DFT results

Compound, Space group, System, measured, Functional, Remark, Result
HfZrCo₂Zn, "C2, #5", -, -, r²SCAN, -, N(E) within ~0.4 eV of EF 0.823 states/eV per atom
WRuNi₂, "Cmmm, #65", -, -, PBEsol, -, N(E) within ~0.4 eV of EF 0.753 states/eV per atom
Cs2LiRhBr6, P-3m1, -, -, r²SCAN, -, heat of formation -1.56 eV atom⁻¹
NbAgAu₃, "Cm, #8", -, -, optB88-vdW, doubtful: it includes the strain energy of another functional's geometry, ΔH_mix relative to NbAu₄ (I4/m) and NbAg₄ (I4/m) -38.89 meV/atom
VW2N3, R32, -, -, r²SCAN, -, atomic volume 9.6 Å^3/atom
Ti6Al2As, P-62m, -, -, OFR2, -, N(E) within ~0.2 eV of EF 0.785 states/eV per atom
Rh₄Ga₃Ge, "P4/mmm, #123", -, -, HSE06, -, heat of formation -0.81 eV atom⁻¹
Sr₂GeO₄, "I4/mmm, #139", +2% biaxial strain in the (001) plane, -, r²SCAN, -, static dielectric constant ε0 21.2
Al3AsSb2, P3m1, at 1 GPa, -, PBEsol, -, lowest q = 0 optical phonon frequency ν_opt (minus sign if imaginary) 42.92 1/cm; mean κ_lat (T = 300 K) 26.52 W/(m K); phonon thermal conductivity perpendicular to the c-axis at 300 K 28.10 W/(m K); lattice contribution to the c-axis thermal conductivity at 300 K 23.36 W/(m K); orientation-averaged phonon thermal conductivity at 300 K for isotopically pure material 26.90 W/(m K)
ordered Mg₀.₄Cd₀.₆Se₀.₆Te₀.₄, "R3m, #160", -, -, r²SCAN, -, hole eff. mass (directional harmonic avg.) 0.353 mₑ
TiIrCoGe, "I-4m2, #119", +1% uniaxial strain along [001], -, SG4, -, lowest q = 0 optical phonon frequency ν_opt (minus sign if imaginary) 122.3 1/cm
AgCuAl₂O₄, "P-6m2, #187", -, -, PBEsol, doubtful, hole eff. mass (directional harmonic avg.) 6.704 mₑ
HgO, P3221, "+2.4% uniaxial strain along [0001], other dimensions held", -, LDA, without LO-TO splitting, highest phonon wavenumber at q = 0 (without LO–TO splitting) 577 1/cm
AgCu₇, "P4/mmm, #123", -, -, HSE12, -, computed energy gap 0.00 eV
hcp Au, -, -, -, HSE06, doubtful: it includes the strain energy of another functional's geometry, energy relative to the face-centred cubic (fcc) structure 13.02 meV/atom
NaNbSe2, P63/mmc, -, volume 20.10 Å³/atom (diffraction), WC, -, atomic volume 20.4 Å^3/atom